Computed values

Within mTASK, PtAgC4N4 (space group Cmcm) (on the lattice of NiAgC4N4) is found to have a density of states within about 0.4 eV of the Fermi energy of 0.267 states/eV per atom.
Within r2SCAN, Sr$_{2}$Li$_{2}$MgO$_{2}$Se$_{2}$ (space group I4/mmm) is found to have a calculated band-gap energy of 3.49 eV.
Within HSE06, Mo2N (space group R-3m) is found to have a formation energy from the elements of -0.21 eV atom⁻¹. As measured, Mo2N (phase not stated) has a formation enthalpy of -19.5 kcal/mol (298.15 K, combustion calorimetry).
Within r2SCAN, Cd$_{2}$P$_{2}$O$_{7}$ (space group C2/m) is found to have a formation energy from the elements of -2.12 eV atom⁻¹.
Within r2SCAN, In$_{2}$HfO$_{5}$ (space group Cmcm) is found to have a mass density of 7.094 g/cc, an average nearest-neighbor distance of 2.059 Å, an a of 3.955 Å, a b of 10.76 Å, a c lattice constant of 10.74 Å and a mean bond length between the Hf site and its 6 nearest neighbours of 2.103 Å.
LiYBr$_{4}$ (space group C2/m) was studied in GAM, where its calculated band-gap energy equals 3.05 eV.
Within PBEsol, In3Ga3Sb5P (space group Cm) is found to have a VRH shear modulus G of 25.12 GPa, a Hill Young's modulus E$_{H}$ of 64.32 GPa, a maximum zone-centre vibrational frequency of the computational cell of 315.2 1/cm, an excess enthalpy over a mechanical mixture of Cm InGaP$_{2}$ and Cm InGaSb$_{2}$ of 33.27 meV/atom, a Hill-averaged Poisson ratio of 0.280 and a hardness (Vickers, empirical estimate) of 3.794 GPa.
Within mBEEF, Zr$_{2}$Si (space group I4/mcm) (-1.6% biaxial strain in the (001) plane) is found to have a mean atomic volume of 18.7 A^3/atom. Experiment gives unstrained Zr2Si (I4/mcm) a volume of 19.39 Å³/atom (diffraction).